DFT results

| formula | space group | system | functional | remark | result | lab value |
|---|---|---|---|---|---|---|
| tetragonal Co6NbTaSc4 | I4/mmm, no. 139 | - | PBEsol | - | elastic constant C13 96.34 GPa; elastic constant C33 222.8 GPa; elastic constant C44 56.93 GPa; largest spin moment on one atom 0.630 μB; Poisson's ratio (Hill average) 0.320; longitudinal speed of sound in a polycrystal 5.312 km/s | - |
| rhombohedral CaNS3 | R-3, no. 148 | - | PET-OMAD-S (machine-learned potential) | doubtful: it includes the strain energy of another functional's geometry | energy of formation -0.4 eV per atom | - |
| cubic TiY3O | Pm-3m, no. 221 | keeping the Y3ZrO lattice | PBEsol+DMFT | - | computed band gap 0.0 eV | - |
| orthorhombic In5N2Sb3 | Imm2, no. 44 | -1.6% axial strain in the [010] direction | LDA | - | density of states within about 0.2 eV of the Fermi level 0.237 states/eV per atom | - |
| tetragonal RhRuTi6 | I4/mmm, no. 139 | keeping the Zr6RuRh lattice | r2SCAN | - | computed band gap 0.0 eV | - |
| Hf3NbCu4 | P4/mmm | - | MACE-MPA-0 (machine-learned potential) | - | lowest optical phonon at the zone centre (negative if imaginary) 56.67 cm⁻¹ | - |
| monoclinic Ti4K2O9 | C2/m, no. 12 | -2.4% axial strain in the [010] direction | PBEsol | doubtful | hole mass (harmonic mean over directions) 2.355 m_e | - |
| orthorhombic Ni6VTa | Pmm2, no. 25 | biaxially strained by +3.6% in the (010) plane | SOGGA | - | volume 12 Å³ per atom | - |
| orthorhombic La5As4Sb | Immm, no. 71 | - | MS-PBEl | - | computed band gap 0.0 eV | - |
| orthorhombic Cu5Au | Pmmn, no. 59 | +0.75% axial strain in the [001] direction | PET-OMat-S (machine-learned potential) | - | volume 13 Å³ per atom | - |
| Ta3RhFe2Al3 | P-62m | on the lattice of Hf3RhFe2Al3 | LDA+SOC | - | net moment 0.0 μB per atom | - |
| rhombohedral Sc2Se3 | R-3, no. 148 | - | GLLB-SC | - | mean electron mass 0.86 electron masses | - |
| Re3Se2Te4 | P-6m2 | on the lattice of W3Se2Te4 | LDA | - | density of states within about 0.2 eV of the Fermi level 1.001 states/eV per atom | - |
| hexagonal Xe | P63/mmc, no. 194 | - | PBEsol+D3 | - | volume 54 Å³ per atom | - |
| triclinic CH8N4O4Se | P-1, no. 2 | keeping the CH8N4O4S lattice | r²SCAN+D3(BJ) | - | mean electron mass 0.99 electron masses | - |
| monoclinic ScBiSn2Se2S3 | Cm, no. 8 | - | PBEsol | - | density 5.409 g/cm³; mean distance to the nearest neighbour 2.655 Å; lattice constant a 12.71 Å; lattice constant b 5.649 Å; lattice constant c 8.958 Å; β of the conventional cell 134.6 ° | - |
| rhombohedral LuAgS2 | R-3m, no. 166 | - | PBEsol | - | hole mass (harmonic mean over directions) 0.313 m_e; shear modulus (Hill average) 17.18 GPa; Young's modulus (Hill average) 48.12 GPa; elastic constant C11 144.3 GPa; elastic constant C12 60.93 GPa | - |
| tetragonal NbTl2CsTe4 | I-42m, no. 121 | - | r²SCANh | - | computed smallest direct gap 2.404 eV | - |
| triclinic TaMn2CoO6 | P1, no. 1 | - | PBEsol | without LO-TO splitting | top optical phonon 689 cm⁻¹ | - |
| Pb2SeTe | - | sheet | rMS-RPBEl | - | computed smallest direct gap 1.022 eV | - |
| monoclinic C8H18N4O6 | P21/c, no. 14 | P = 2 GPa | r²SCAN+D3(BJ) | - | volume 7 Å³ per atom | C8H18N4O6 (P21/c) at ambient pressure: volume 9.10 Å³/atom (300 K, diffraction) |
| tetragonal GaPd5Zr | P4/mmm, no. 123 | -2% axial strain in the [001] direction | r2SCAN | - | lattice constant a 4.049 Å; lattice constant c 6.838 Å; density 10.27 g/cm³; mean distance to the nearest neighbour 2.593 Å; shortest distance from Ga to its first shell of neighbours 2.510 Å; longest distance from Ga to its first shell of neighbours 2.510 Å | - |
| Sc3GeN2 | P63/mmc | - | PBEsol | - | energy of formation -1.7 eV per atom | - |
| trigonal Sn4MoS10 | P-3m1, no. 164 | - | HSE06 | - | computed band gap 0.0 eV | - |